Computed values

- alpha-Rb2Te (Pnma, No. 62): r²SCAN+rVV10 density 3.68 g/cm³, energy above competing phases -153 meV/atom, cohesive energy 2.59 eV/atom; vs experiment: Rb2Te (phase not stated): density = 3.62 g/cm³ (pycnometric)
- BiMg2GaS5 (bismuth magnesium gallium sulfide) (P3m1, No. 156): DD-RSH-CAM with spin-orbit coupling calculated band gap 1.98 eV
- Li2Mn3GaO8 (C2/m): r²SCAN+U magnetic moment 0.00 μB per atom
- CsIO3 (R3m, No. 160): r²SCAN+rVV10 magnetic moment 0.00 μB per atom
- matlockite PbClF: DFT (r2SCAN) electronic permittivity by r2SCAN 4.28
- ScRhSiH (Pnma): DFT (r2SCAN) density 6.01 g/cm³, cohesive energy 4.99 eV/atom, states at Fermi level 0.53 per eV per atom
- ZnCr6As6Te (R3m, No. 160): DFT (r2SCAN) volume 18.1 Å³ per atom
- FeI3 (iron iodide) (C2/m, No. 12): r²SCAN+rVV10 formation energy -0.28 eV per atom
- Ba2HfO4 (barium hafnium oxide) (I4/mmm, No. 139): DFT-PBE magnetic moment 0.00 μB per atom
- PtI2 (platinum iodide) (P4_2/m, No. 84): r²SCAN+rVV10 density 7.25 g/cm³, cohesive energy 3.11 eV/atom; vs experiment: PtI2 (P21/c): density = 7.65 g/cm³; PtI2 (phase not stated): cohesive energy = 2.87 eV per atom (heats of formation)
- Ag2GeS3 (Cc): hybrid DFT (HSE06) calculated band gap 2.01 eV; vs experiment: Ag2GeS3 (Cmc21): band gap = 2.04 eV (powder, UV-vis diffuse reflectance)
- CsBCl4 (P4_2/nmc, No. 137): r²SCAN+rVV10 magnetic moment 0.00 μB per atom
- ZnIO4H (Cc, No. 9): r²SCAN+D4 density 4.37 g/cm³, energy above competing phases 51 meV/atom
- MgBe2O3 (magnesium beryllium oxide) (Imm2, No. 44): hybrid DFT (HSE06) magnetic moment 0.00 μB per atom
- spinel Ni2LiO4: DFT (r2SCAN) (remark: the magnetic order is undecided) largest atomic moment 0.49 μB, magnetisation 0.00 T, size of the spin polarisation at Fermi level 0.0 %
- TaON (Pnma): DFT (r2SCAN) density 12.35 g/cm³, energy above competing phases 260 meV/atom, cohesive energy 7.12 eV/atom